Simulation summary

Formula  Symmetry  System  Functional  Remark  Highest-frequency Γ mode without LO–TO splitting [cm-1]  measured
MgBe2As2  P-3m1  -  r2SCAN meta-GGA  without LO-TO splitting  486  -
gallium(II) selenide  -  nanosheet  DFT (PBE)  without LO-TO splitting  294  -
rock-salt scandium mononitride  -  -  AM05  without LO-TO splitting  306  ScN (Fm-3m): highest zone-centre phonon 340.7 cm⁻¹ (film, spectroscopic ellipsometry)
Si2GeSn  Pmm2  +1% biaxial strain in the (001) plane  GFN1-xTB (tight binding)  without LO-TO splitting  450  -
Na1 Rb1 Se1  F-43m  -  r2SCAN meta-GGA  without LO-TO splitting  124  -
CuZrN2  R-3m  -  MACE-MPA-0 (machine-learned potential)  without LO-TO splitting  491  -
As1 Cd2 I1  R3m  -  PBE+D3(BJ)  without LO-TO splitting  208  -
Br6 Cs2 Pb1 V1  Fm-3m  -  DFT (PBEsol)  without LO-TO splitting  205  -
Al2 Lu1 O6 Y1  I-42m  -  SevenNet-l3i5 (machine-learned potential)  without LO-TO splitting  757  -
CdCl2  R-3m  -  DFT-LDA  without LO-TO splitting  236  -
ZnGeN2  R3m  +0.75% shear strain between [11-20] and [1-100]  revPBE+D3(BJ)  without LO-TO splitting  754  unstrained ZnGeN2 (Pna21): highest zone-centre phonon 785.9 cm⁻¹ (single crystal, polarized micro-Raman)
Cu2PF  P-4m2  -  revPBE  without LO-TO splitting  378  -